First-principles data

Compound  Symmetry  System  Method  Result  experiment
orthorhombic HoCoZn4  Pmma, #51  -  GGA-PBE  unit-cell edge length a 7.433 angstrom; length of lattice vector b 3.978 angstrom; lattice parameter c 6.707 angstrom  -
tetragonal In2MnSnTe4  I-42m, #121  biaxial ε_∥ = -1.6%, (001) plane  GGA-PBEsol  unit-cell edge length a 8.142 angstrom; lattice parameter c 6.894 angstrom; calculated density 6.640 g/cm^3; average nearest-neighbor distance 2.894 angstrom; d_min(Mn–first shell) 2.711 angstrom; longest Mn bond length in the first coordination shell 2.711 angstrom  -
monoclinic Hf3Zr2N5  C2/m, #12  biaxial ε_∥ = +4.5%, (001) plane  GGA-PBE  unit-cell edge length a 11.18 angstrom; length of lattice vector b 3.363 angstrom; lattice parameter c 7.795 angstrom; calculated density 10.38 g/cm^3; average nearest-neighbor distance 2.251 angstrom; d_min(Hf–first shell) 2.234 angstrom  -
Ga2AlPAs2  Pm  -1% biaxial strain in the (001) plane  GGA-PBEsol  unit-cell edge length a 6.781 angstrom; length of lattice vector b 3.920 angstrom; lattice parameter c 9.738 angstrom; calculated density 4.455 g/cm^3; average nearest-neighbor distance 2.393 angstrom; d_min(Al–first shell) 2.385 angstrom  -
CdHgZn2Te4  I-4  +2.25% uniaxial strain along [110]  GGA-PBEsol  unit-cell edge length a 6.368 angstrom; lattice parameter c 12.31 angstrom; calculated density 6.348 g/cm^3; average nearest-neighbor distance 2.679 angstrom; d_min(Zn–first shell) 2.633 angstrom; longest Zn bond length in the first coordination shell 2.646 angstrom  -
hexagonal Nd3Co13B2  P6/mmm, #191  -  GGA-PBE  unit-cell edge length a 5.069 angstrom; lattice parameter c 10.74 angstrom  a = 5.088 Å (298 K)
Sr2TiSnO6  Fm-3m  -  GGA-PBE  unit-cell edge length a 8.045 angstrom; calculated density 5.585 g/cm^3; average nearest-neighbor distance 2.147 angstrom; d_min(O–first shell) 1.960 angstrom; longest O bond length in the first coordination shell 2.062 angstrom  -
PtNiSi2  Pmc21  +1.2% uniaxial strain along [010]  r²SCAN  unit-cell edge length a 3.429 angstrom; length of lattice vector b 5.882 angstrom; lattice parameter c 5.365 angstrom; calculated density 9.513 g/cm^3; average nearest-neighbor distance 2.322 angstrom; d_min(Si–first shell) 2.301 angstrom  -
rhombohedral BiIn2SbTe6  R3m, #160  biaxial ε_∥ = -2%, (001) plane  PBE+D3(BJ)  unit-cell edge length a 4.225 angstrom; lattice parameter c 60.09 angstrom; calculated density 7.113 g/cm^3; average nearest-neighbor distance 2.977 angstrom; d_min(In–first shell) 2.890 angstrom; longest In bond length in the first coordination shell 3.091 angstrom  -
orthorhombic Gd3Os2Ge3  Cmcm, #63  -  PBE+U  unit-cell edge length a 4.313 angstrom; length of lattice vector b 11.01 angstrom; lattice parameter c 14.06 angstrom  -
monoclinic RuNiSi2  P21, #4  [001] axis strained uniaxially by -1%  GGA-PBEsol  unit-cell edge length a 4.571 angstrom; length of lattice vector b 4.619 angstrom; lattice parameter c 4.514 angstrom; calculated density 7.523 g/cm^3; average nearest-neighbor distance 2.361 angstrom; d_min(Ru–first shell) 2.369 angstrom  -
CoPt2NiAl4  Amm2  +1.5% biaxial strain in the (001) plane  GGA-PBEsol  unit-cell edge length a 4.331 angstrom; length of lattice vector b 5.698 angstrom; lattice parameter c 8.553 angstrom; calculated density 9.688 g/cm^3; average nearest-neighbor distance 2.509 angstrom; d_min(Al–first shell) 2.485 angstrom  -
hexagonal SmNd  P63/mmc, #194  -  GGA-PBEsol  unit-cell edge length a 3.586 angstrom; lattice parameter c 11.58 angstrom; calculated density 7.587 g/cm^3; average nearest-neighbor distance 3.560 angstrom  -
trigonal In4AlGaAs4Sb2  P3m1, #156  -  GGA-PBEsol  unit-cell edge length a 4.323 angstrom; lattice parameter c 21.12 angstrom; calculated density 5.340 g/cm^3; average nearest-neighbor distance 2.579 angstrom; d_min(In–first shell) 2.634 angstrom; longest In bond length in the first coordination shell 2.825 angstrom  -
B2 CuZr  -  -  GGA-PBEsol  unit-cell edge length a 3.225 angstrom; calculated density 7.663 g/cm^3; average nearest-neighbor distance 2.793 angstrom; d_min(Cu–first shell) 2.793 angstrom; longest Cu bond length in the first coordination shell 2.793 angstrom  a = 3.262 Å (experimental value quoted from Pearson's handbook); CuZr (amorphous): density 7.3 g/cm³
monoclinic NbTi3O8  C2/m, #12  biaxial ε_∥ = -3%, (001) plane  GGA-PBEsol  unit-cell edge length a 9.032 angstrom; length of lattice vector b 5.751 angstrom; lattice parameter c 4.826 angstrom; calculated density 4.829 g/cm^3; average nearest-neighbor distance 1.947 angstrom; d_min(Ti–first shell) 1.938 angstrom  -